rock-salt CTi
functional: PBEsol
density of states within about 0.2 eV of the Fermi energy: 0.150 states/eV per atom
direction-averaged Drude plasma frequency: 3.583 eV
orientationally averaged ρλ figure of merit: 23.62 10⁻¹⁶ Ω m²

TiRu2Cu in P4/mmm
functional: PBEsol
orientationally averaged ρλ figure of merit: 7.087 10⁻¹⁶ Ω m²
bulk resistivity × MFP, basal plane: 6.965 10⁻¹⁶ Ω m²
ρλ along the c-axis: 7.342 10⁻¹⁶ Ω m²
isotropic Poisson ratio (VRH): 0.345
isotropic aggregate VP: 5.946 km/s
speed of sound (shear waves, polycrystal): 2.894 km/s

argutite (GeO2), under 4 GPa
functional: HSE06@PBE
theoretical minimum vertical band gap: 3.640 eV
lab value: GeO2 (rutile, P42/mnm) at ambient pressure: band gap 4.68 eV (10 K, optical absorption)

InSb-I
functional: PBEsol
VRH shear modulus G: 20.28 GPa
Hill Young's modulus EH: 52.51 GPa
c11: 60.55 GPa
c12: 33.59 GPa
c44: 26.67 GPa
highest zone-center phonon frequency of the computed cell: 172.2 cm-1
lab value: shear modulus 24.2 GPa (zincblende, isotropic polycrystal average), Young's modulus 61.9 GPa (zincblende, isotropic polycrystal average), C11 66 GPa (zincblende), C12 36.7 GPa (single crystal, 298 K, adiabatic), C44 30.2 GPa (cubic, single crystal, 298 K)

Al2Ti in P-3m1, trigonal
functional: r2SCAN
bulk resistivity × MFP, basal plane: 7.213 10⁻¹⁶ Ω m²
ρλ along the c-axis: 10.16 10⁻¹⁶ Ω m²

cubic BAs in F-43m, +2% biaxial strain in the (001) plane
functional: PBE+D4
theoretical minimum vertical band gap: 2.985 eV
lab value: unstrained BAs (zinc blende, F-43m): smallest direct gap 4.12 eV (300 K, spectroscopic ellipsometry)

WC-type NNb, +2% (11-20) biaxial strain, out-of-plane dimension fixed
functional: PET-OMAD-S (machine-learned potential)
wavenumber of the lowest-lying optical phonon at the Brillouin zone centre (negative if imaginary): 465.3 cm-1

3R-CuInO2
functional: TPSS
volume per atom: 14.0 Å³ per atom
lab value: volume 13.60 Å³/atom (diffraction)

ordered AgBr0.25Cl0.75 in Pm-3m, cubic
functional: PBEsol
volume per atom: 20.9 Å³ per atom

Al2CuNi in P4/mmm, tetragonal
functional: PBEsol
E_form: -0.46 eV per atom

B2 AlCo
functional: LDA
remark: doubtful
density of states within about 0.4 eV of the Fermi energy: 0.436 states/eV per atom

alpha-CTa2, under 9 GPa
functional: r2SCAN
volume per atom: 13.4 Å³ per atom
lab value: CTa2 (P-3m1) at ambient pressure: volume 13.77 Å³/atom (293 K, diffraction)

VMoN in I41md
functional: r2SCAN
density of states within about 0.2 eV of the Fermi energy: 0.439 states/eV per atom
direction-averaged Drude plasma frequency: 3.300 eV
intraband plasma energy for polarisation parallel to the basal plane: 3.294 eV
Drude plasma energy ħω_p along the c axis: 3.314 eV
orientationally averaged ρλ figure of merit: 16.43 10⁻¹⁶ Ω m²
bulk resistivity × MFP, basal plane: 17.26 10⁻¹⁶ Ω m²

NaCl-type SrTe, (001) in-plane biaxial strain of +0.8%
functional: LDA (VWN)
theoretical minimum vertical band gap: 2.319 eV
lab value: unstrained SrTe (Fm-3m): smallest direct gap 3.6 eV (optical spectroscopy)

AlCuIr2 in P3m1, trigonal
functional: PW91
density of states within about 0.2 eV of the Fermi energy: 0.804 states/eV per atom
average Fermi velocity: 2.870 10⁵ m/s

In2Ni in I4/mcm, tetragonal
functional: LDA
E_form: -0.12 eV per atom

Ti in P6/mmm, hexagonal
functional: PBEsol
unit-cell edge length a: 4.507 Å
unit cell dimension c: 2.796 Å
mass density: 4.850 g/cm^3
average nearest-neighbor distance: 2.666 Å
shortest Ti–X distance (X in the first shell): 2.602 Å
longest center-to-vertex distance in the Ti coordination polyhedron: 2.954 Å
lab value: a = 4.625, c = 2.813 Å (ω, hP2, metastable, decompressed); Ti (P63/mmc): density 4.5 g/cm³ (298 K)

Rh in Fm-3m, cubic
functional: PBEsol
B0: 297 GPa
lab value: bulk modulus 270.4 GPa (300 K)

zinc-blende SZn in F-43m, cubic
functional: AM05
theoretical electronic band gap: 2.31 eV
lab value: band gap 3.68 eV (cubic, 298 K)

3C-CSi, uniaxial [110] strain of -2.4%
functional: PBEsol
theoretical minimum vertical band gap: 4.210 eV
lab value: unstrained CSi (3C, F-43m): smallest direct gap 6.0 eV (298 K)

Pt7Li in Fm-3m
functional: PBE
density of states within about 0.2 eV of the Fermi energy: 1.144 states/eV per atom

B2 GaNi
functional: SCAN
volume per atom: 11.8 Å³ per atom
lab value: volume 12.02 Å³/atom (diffraction)

InAl2Sb3 in P3m1
functional: WC
theoretical electronic band gap: 0.62 eV

GaZr2 in I4/mcm, tetragonal
functional: LDA
density of states within about 0.2 eV of the Fermi energy: 0.872 states/eV per atom